Computed values

At the DFT-PBEsol level, LaMo2SiGeC in P4mm, #99 shows a volume of 16.3 Å3/atom.
At the DFT-PBEsol level, SC16 GaAs in Pa-3, #205 (+0.8% isotropic strain within the (001) plane) shows a volume of 21.0 Å3/atom. Experimentally, unstrained GaAs (F-43m) has a volume of 22.59 Å³/atom (diffraction).
At the optB88-vdW level, La2AlSi in Amm2, #38 (-4.5% isotropic strain within the (010) plane) shows a volume of 26.3 Å3/atom.
According to HSE12s, AuHg4 in I4/mmm has a volume of 22.8 Å3/atom.
According to DFT-PBEsol, ScRhGeAl4 in P4/mmm has a volume of 16.6 Å3/atom.
According to DFT-PBEsol, ordered In0.6Al0.4As0.4Sb0.6 in R3m, #160 has a volume of 29.8 Å3/atom.
At the DFT (LDA) level, Sc2Ni9Ga in P4/mmm, #123 (+2.4% isotropic strain within the (001) plane) shows a volume of 11.5 Å3/atom.
According to DFT-HSE06, SrMgZnF6 in P312 (-0.5% biaxial strain in the (0001) plane) has a volume of 14.1 Å3/atom.
At the DFT-r2SCAN level, ordered BeS0.5Te0.5 in Pmc2_1, #26 shows a volume of 18.3 Å3/atom.
At the DFT-HSE06 level, PdRu in P-3m1, #164 shows a volume of 14.0 Å3/atom.
At the DFT-PBEsol level, AuAl in P2_1/m, #11 shows a volume of 16.8 Å3/atom.
According to DFT-PBEsol, Cu2Al5 in R-3m, #166 has a volume of 14.6 Å3/atom.